compound	symmetry	case	theory	remark	average volume per atom [Å3/atom]	measured
monoclinic dibarium trisilicate (Ba₂Si₃O₈)	P2₁, No. 4	(001) in-plane biaxial strain of +0.75%	DFT (PBEsol)	-	15.6	unstrained Ba2Si3O8 (P21): volume = 15.67 Å³/atom (diffraction)
orthorhombic intermetallic Au₂GaSn₂	Cmc2₁, No. 36	+1.2% uniaxial deformation along [010]	DFT (PBEsol)	-	23.7	-
tetragonal intermetallic V₂NbGa₂	P4/mbm, No. 127	-2.4% uniaxial deformation along [110]	SevenNet-0 (machine-learned potential)	doubtful: it relaxed to a cell whose proportions differ from the given one's by over 8%	15.1	-
triclinic SnAg₂SrS₃Se	P1, No. 1	-0.75% uniaxial deformation along [010]	optPBE-vdW	-	25.6	-
hexagonal sodium niobium telluride NaNbTe₂	P6̄m2, No. 187	-	HISS+SOC	-	25.1	-
SrMgAl3	I-4m2	-	DFT-LDA	-	22.3	-
hexagonal ordered Mg₀.₈₇₅Zn₀.₁₂₅	P6̄m2, No. 187	+1% uniaxial deformation along [11̄00]	SevenNet-0 (machine-learned potential)	-	21.8	-
orthorhombic intermetallic W₅Ni	Cmmm, No. 65	-	DFT (PBEsol)	-	14.9	-
orthorhombic Al₂GaPAs₂	Imm2, No. 44	(100) in-plane biaxial strain of -3%	DFT (PBEsol)	-	21.1	-
triclinic C₇H₇ClO₄	P1̄, No. 2	-	HSE06+D3	-	10.3	volume = 10.36 Å³/atom (120 K, diffraction)
tetragonal intermetallic ScMn₂Al₅	I4/mmm, No. 139	(001) in-plane biaxial strain of +1.6%	r2SCAN meta-GGA	-	15.8	-
Li2SiTe3	Imm2	-	r2SCAN meta-GGA	-	29.6	-
cubic calcium monotelluride (CaTe)	Pm3̄m, No. 221	at 1.5 GPa	r2SCAN50	-	29.0	CaTe (Fm-3m) at ambient pressure: volume = 31.93 Å³/atom (diffraction)
ScB3N4	Amm2	Ima2 order	PET-OMat-S (machine-learned potential)	-	8.2	-
rhombohedral Ga₅In₂PSb₆	R3m, No. 160	+2.4% uniaxial deformation along [0001]	r2SCAN meta-GGA	-	29.8	-
monoclinic Pt₂TiSe₄Te₂	Cm, No. 8	-	r2SCAN+D3(BJ)	-	23.2	-